tetragonal ordered Zr₁.₅Ti₁.₅InC (P4mm) / PBE / volume: 17.3 Å³/atom
Na4MnF7 (I-4m2) / r²SCAN / largest spin moment on one atom: 3.760 μB
monoclinic MoPAs (Cm), +0.8% uniaxial strain parallel to [100] / r²SCAN / density of states within about 0.2 eV of the Fermi level: 0.269 states/eV per atom / energy relative to the unstrained cell: 0.964 meV/atom / uniaxial stress, positive in tension: 2.509 GPa
orthorhombic YSc₂InN₄ (Pmm2), (001) biaxial strain, ε = +0.8% / PBE / volume: 12.8 Å³/atom
B2 CoAl (Pm-3m), +2% biaxial strain in the (001) plane / PET-OMat-S (machine-learned potential) (remark: without LO-TO splitting) / top optical phonon: 312 cm-1
trigonal AlScO₃ (P3m1), under 4.5 GPa / HSE06 / calculated smallest direct gap: 5.517 eV
orthorhombic TiVGe₂Si₂ (F222) / AM05 / volume: 14.0 Å³/atom
CoCl2, sheet, -0.75% uniaxial strain along a shortest lattice vector / r²SCAN / electron affinity: 5.39 eV
HfMoN2 (P-6) / PBEsol / density of states within about 0.4 eV of the Fermi level: 0.193 states/eV per atom
orthorhombic K₂S₃ (Cmc2₁), (001) biaxial strain, ε = +1.5% / PET-OMAD-S (machine-learned potential) / volume: 26.6 Å³/atom; vs lab value: unstrained K2S3 (Cmc21): volume 27.08 Å³/atom (diffraction)
monoclinic LaAlNb₂O₈ (C2) / MACE-MPA-0+D3(BJ) (machine-learned potential) / lowest optical phonon at the zone centre (negative if imaginary): 88.37 cm⁻¹
tetragonal ordered Nb₄NiSn₀.₅Si₀.₅ (P422), (110) biaxial strain, ε = +1.5% / vdW-DF / density of states within about 0.4 eV of the Fermi level: 0.924 states/eV per atom